fluorite-type LuH₂ in Fm3̄m / r2SCAN+rVV10, from the optical spectrum / plasma energy of the free electrons: 5.32 eV
In₄Sr in I4/m, wavelength: 633, thickness: 10 / PBEsol, from the optical spectrum / plasma energy of the free electrons: 5.86 eV
Nb2Se3 in P21/m / r2SCAN, from the optical spectrum / plasma energy of the free electrons: 1.75 eV
Cu₄Li₉Cl₇ in Cmmm / r2SCAN, from the optical spectrum / plasma energy of the free electrons: 2.98 eV
TaS2 in R3m / r2SCAN, from the optical spectrum / plasma energy of the free electrons: 3.84 eV; vs measured: TaS2 (P63/mmc): plasma energy 2.98 eV (roughly, in the basal plane, from the integrated optical conductivity, on a single crystal)
Cu₃Sr₂O₅ in Cmmm / r2SCAN, from the optical spectrum / plasma energy of the free electrons: 3.32 eV
UTc3C in Pm-3m, wavelength: 633, thickness: 10 / PBEsol, from the optical spectrum / plasma energy of the free electrons: 4.20 eV
Zr₃C₂Bi₂ in R3̄m / r2SCAN+rVV10, from the optical spectrum / plasma energy of the free electrons: 4.65 eV
InCa₂N in Cmcm, wavelength: 633, thickness: 10 / PBEsol, from the optical spectrum / plasma energy of the free electrons: 2.88 eV
Sr2CaPd3P3 in P-62m / r2SCAN, from the optical spectrum / plasma energy of the free electrons: 4.87 eV
HfAlB4 in P6/mmm / r2SCAN, from the optical spectrum / plasma energy of the free electrons: 5.68 eV
Au3Cd in I4/mmm / r2SCAN, from the optical spectrum / plasma energy of the free electrons: 7.55 eV
Rh₂Nb₃Li₁₉Te₅ in P4mm, wavelength: 633, thickness: 10 / r2SCAN, from the optical spectrum / plasma energy of the free electrons: 2.31 eV
MgNiAs in Pnma / r2SCAN, from the optical spectrum / plasma energy of the free electrons: 3.82 eV
AuK₂ in Fm3̄m / r2SCAN, from the optical spectrum / plasma energy of the free electrons: 2.21 eV
In₃₇ZnCdRh₅ in P4, wavelength: 633, thickness: 10 / r2SCAN, from the optical spectrum / plasma energy of the free electrons: 3.01 eV
KNaC6Cl in R3m / r2SCAN+rVV10, from the optical spectrum / plasma energy of the free electrons: 4.11 eV
Ga₂Mg in P6₃/mmc / r2SCAN, from the optical spectrum / plasma energy of the free electrons: 5.12 eV
Al₂OsRu in Fm3̄m / r2SCAN, from the optical spectrum / plasma energy of the free electrons: 8.28 eV
Ir₃Se₈ in R3̄ / r2SCAN, from the optical spectrum / plasma energy of the free electrons: 2.18 eV
HfOs2 in P63/mmc / r2SCAN, from the optical spectrum / plasma energy of the free electrons: 2.99 eV
PtPdLi₂ in R3̄m / r2SCAN, from the optical spectrum / plasma energy of the free electrons: 6.46 eV
Pt3Ge2 in Cmcm / r2SCAN, from the optical spectrum / plasma energy of the free electrons: 5.30 eV
Ir₅Lu₆Li₂₅ in P4/mmm / r2SCAN, from the optical spectrum / plasma energy of the free electrons: 4.49 eV